First-principles data

r2SCAN predicts that NaW2N3 [R-3m] has a net magnetic moment of 0.0 μB per atom.

r2SCAN gives the (010) surface of Hg2Ga4GeSiP8 [Pm] a surface energy of 0.7 J/m².

PBEsol predicts that Nb3Tc4In2 [I4/mmm] has a shear modulus of 63 GPa and a Young's modulus of 166 GPa.

r2SCAN+rVV10 gives the (0001) surface of CuPS [P3_1] (remark: may be polar) a surface energy of 0.7 J/m².

r2SCAN predicts that Na3AlNb2O6 [R-3m] (temperature: 300) has a lattice thermal conductivity in its best direction at 300 K by the Boltzmann equation in r2SCAN of 29.23 W/(m K), a mean lattice thermal conductivity with one isotope of each element at 300 K by the Boltzmann equation in r2SCAN of 20.97 W/(m K), a share of the heat-carrying phonons' scattering that is by four-phonon collisions at 300 K by the Boltzmann equation in r2SCAN of 6.8 %, a free path beyond which half of the heat is carried at 300 K by the Boltzmann equation in r2SCAN of 29.1 nm, a lattice thermal conductivity along a at 300 K by the Boltzmann equation in r2SCAN of 29.23 W/(m K) and a lattice thermal conductivity along b at 300 K by the Boltzmann equation in r2SCAN of 29.23 W/(m K).

B3LYP predicts that CaGe3Se4 [R3m] (remark: without LO-TO splitting) has a highest zone-center phonon frequency of 188 cm⁻¹.

r2SCAN+rVV10 predicts that NiPtS2Cl2 [P2/m] has a formation energy of -0.6 eV per atom.

HSE06 with spin-orbit coupling where it matters, at 300 K gives Be3P2 [I-42d] a density-of-states mass of the holes in HSE06 of 0.46 mₑ.

HSE06 gives YCo3O6 [Cmcm] (temperature: 300) a lattice thermal conductivity along c at 300 K by the Boltzmann equation in HSE06 of 19.47 W/(m K).

r2SCAN+U predicts that the (010) surface of AlWO4 [Pmn21] has a surface energy of 1.0 J/m².

Boltzmann equation in r2SCAN predicts that PKU-5 (Al4B6O15) (temperature: 300) has a mean lattice thermal conductivity at 300 K by the Boltzmann equation in r2SCAN of 15.52 W/(m K), a lattice thermal conductivity in its worst direction at 300 K by the Boltzmann equation in r2SCAN of 11.05 W/(m K), a ratio of the best direction's lattice thermal conductivity to the worst's at 300 K by the Boltzmann equation in r2SCAN of 2.21, a mean width of the phonons, as a share of their frequency, at 300 K by the Boltzmann equation in r2SCAN of 0.80 % and a share of the lattice thermal conductivity that is tunnelling between modes at 300 K by the Boltzmann equation in r2SCAN of 2.83 %.

r2SCAN predicts that La4Y2O9 [C2/m] has a volume of 16 Å³ per atom.

G0W0@r2SCAN gives MgBeS2 [Pna2_1] a calculated least direct gap by G0W0 with spin-orbit coupling of 6.11 eV and a calculated excess of the least direct gap over the band gap by G0W0 with spin-orbit coupling of 0.07 eV.

r2SCAN+U predicts that YCrGeO5 [Pbam] has a volume of 11 Å³ per atom.

r2SCAN predicts that LiPd2Cu2 [R-3m] has a shear modulus of 37 GPa and a Young's modulus of 103 GPa.

Boltzmann equation in PET-MAD, on a structure that the potential relaxed and DFT didn't gives Na6Cd9TiSn2O18 [C2] (temperature: 300) a mean lattice thermal conductivity at 300 K by the Boltzmann equation in a learned potential of 1.85 W/(m K), a lattice thermal conductivity in its best direction at 300 K by the Boltzmann equation in a learned potential of 2.20 W/(m K), a lattice thermal conductivity in its worst direction at 300 K by the Boltzmann equation in a learned potential of 1.30 W/(m K), a ratio of the best direction's lattice thermal conductivity to the worst's at 300 K by the Boltzmann equation in a learned potential of 1.69, a mean lattice thermal conductivity with one isotope of each element at 300 K by the Boltzmann equation in a learned potential of 1.86 W/(m K) and a mean width of the phonons, as a share of their frequency, at 300 K by the Boltzmann equation in a learned potential of 3.84 %.

phonons alone in r2SCAN, at 300 K predicts that alpha-ZrSi [Pnma] has a mean free path of electrons at 300 K in r2SCAN, with any correction for spin-orbit coupling of 17.1 nm and a phonon-limited resistivity at 300 K in r2SCAN, with any correction for spin-orbit coupling of 19.72 μΩ cm.

HSE06 gives Li2Ca5Si4S8 [P-3m1] a calculated least direct gap of 1.65 eV.

r2SCAN gives Be2SnAs6 [C2/m] a formation energy of -0.1 eV per atom.

r2SCAN gives NbAl5 [C2/m] a volume of 16 Å³ per atom.

r2SCAN gives HeSi [Fd-3m] a density of 2.16 g/cm³ and a cohesive energy of 1.83 eV/atom.

HSE06 predicts that Cu3Ag3Sn4Si6P12 [R3m] has a calculated band gap of 0.6 eV.

HSE06 predicts that PbHfTiSnO6 [R3m] has a calculated least direct gap of 3.22 eV and a calculated band gap with spin-orbit coupling of 2.97 eV.

r2SCAN gives CoPd3 [Pm-3m] a magnetisation of 0.64 T, a size of the spin polarisation at Fermi level of 70 % and a lead of parallel spins over the best other order of 88 meV per magnetic atom. When CoPd3 (alloy, Fm-3m) is measured, the saturation moment per atom is 0.85 μB (magnetic induction).